Calculated properties

Task: estimate the SevenNet-l3i5 (machine-learned potential) result for CuCoAl2 (P4/mmm) (remark: doubtful: it relaxed to a cell whose proportions differ from the given one's by over 8%).
Answer: E_f -0.47 eV/atom

Q: What does CHGNet 0.3.0 (machine-learned potential) give for CoB (cobalt monoboride) (Pnma)?
A: The volume per atom is 7.8 Å³/atom.
Measurements on CoB (Pnma) find a volume of 7.86 Å³/atom (diffraction).

Task: estimate the PBE result for K2ClBr (R-3m) (-0.8% isotropic strain within the (0001) plane).
Answer: (0001) out-of-plane strain 0.764 %

Task: estimate the PBEsol result for galena (lead monosulfide).
Answer: shear modulus (VRH average) 33.26 GPa, Hill-averaged Young's modulus 84.28 GPa, elastic stiffness constant C11 149.3 GPa, elastic stiffness constant C12 15.83 GPa and elastic stiffness constant C44 20.02 GPa
As measured, PbS (Fm-3m) has a shear modulus of 31.9 GPa (galena, 298 K, Voigt-Reuss-Hill average), a Young's modulus of 83.3 GPa (galena, isotropic mean value for mineral), a C11 of 126.1 GPa (rock salt, 300 K), a C12 of 28.9 GPa (galena, 298 K) and a C44 of 24.8 GPa (galena, single crystal, 298 K).

Q: What does PBEsol give for the scandium silver copper chloride Sc2AgCuCl8 (P-4)?
A: The conduction-band effective mass is 0.94 m_0.

Task: estimate the PBE result for InGaSbAs (P3m1).
Answer: mean density of states in a window of roughly ±0.2 eV centred on EF 0.109 states/eV per atom

Task: estimate the GFN1-xTB (tight binding) result for a sheet of CuBr (copper monobromide) (remark: without LO-TO splitting).
Answer: highest optical phonon frequency at Γ 186 cm^-1

Q: What does PET-OMat-S (machine-learned potential) give for the bismuth gallium nitride BiGa2N3 (P3m1)?
A: The volume per atom is 14.5 Å³/atom.

Q: What does PBEsol give for NbTiGa6 intermetallic (C2/m)?
A: The E_f is -0.42 eV/atom.

Task: estimate the PBE result for the scandium iron silicide ScFeSi3 (Cmmm).
Answer: unit-cell parameter a 3.862 Å, unit-cell parameter b 20.86 Å and lattice parameter c 3.855 Å

Q: What does r2SCAN give for the tungsten molybdenum oxide WMoO6 (Amm2) (-1% isotropic strain within the (001) plane)?
A: The lowest zone-centre optic mode frequency (negative when imaginary) is 81.41 cm^-1.

Task: estimate the LDA result for NbTiN2 (P-6).
Answer: mean density of states in a window of roughly ±0.4 eV centred on EF 0.423 states/eV per atom

Task: estimate the PBE+SOC result for MoSTe (F-43m) (in the SnSTe lattice) (remark: doubtful).
Answer: mean density of states in a window of roughly ±0.4 eV centred on EF 0.801 states/eV per atom

Q: What does PBEsol give for Si2N2O (disilicon dinitride oxide) (Imm2)?
A: The conduction-band effective mass is 0.50 m_0.

Task: estimate the PBEsol result for TiNbAl6 intermetallic (Cmmm) (-1% axial strain in the [100] direction).
Answer: volume per atom 15.5 Å³/atom

Task: estimate the r2SCAN result for La2GeSiO7 (Cm).
Answer: crystal density 4.851 g/cm3, average nearest-neighbor distance 1.810 Å, unit-cell parameter a 7.355 Å, unit-cell parameter b 9.555 Å, lattice parameter c 4.868 Å and lattice parameter β (conventional cell) 101.0 deg

Task: estimate the PET-OMAD-S (machine-learned potential) result for a sheet of MoSSe (remark: without LO-TO splitting).
Answer: highest optical phonon frequency at Γ 422 cm^-1

Q: What does HSE06@PBE give for HfO2 (hafnium(IV) oxide) (Pca21) (-2.4% isotropic strain within the (001) plane)?
A: The calculated direct gap Eg,dir is 6.330 eV.
In experiments on unstrained HfO2 (monoclinic, P21/c), the smallest direct gap is 5.61 eV (powder, 300 K, diffuse reflectance).

Q: What does PBE give for Au2AgPd intermetallic (P-6m2)?
A: The E_f is -0.06 eV/atom.

Q: What does LAK give for Pb8S7Se (P2/m) (-1.5% isotropic strain within the (001) plane)?
A: The calculated direct gap Eg,dir is 0.835 eV.

Task: estimate the r2SCAN+rVV10 result for BN (boron nitride) (P-6m2) (+3% isotropic strain within the (0001) plane) (remark: doubtful).
Answer: hole conductivity effective mass (directional harmonic mean) 0.997 m_0

Task: estimate the SCAN result for m-zirconium(IV) oxide (remark: doubtful).
Answer: hole conductivity effective mass (directional harmonic mean) 2.633 m_0

Q: What does LDA+U give for the indium manganese oxide InMnO3 (P63/mmc) (ferromagnetic (0001) sheets with alternating magnetization) (remark: doubtful: it includes the strain energy of another functional's geometry)?
A: The E − EFM (FM-initialized reference) is 5.13 meV per Mn atom.

Q: What does PBE give for Hf5MoCN5 (P3m1) (P = 8 GPa)?
A: The calculated band-gap energy is 0.00 eV.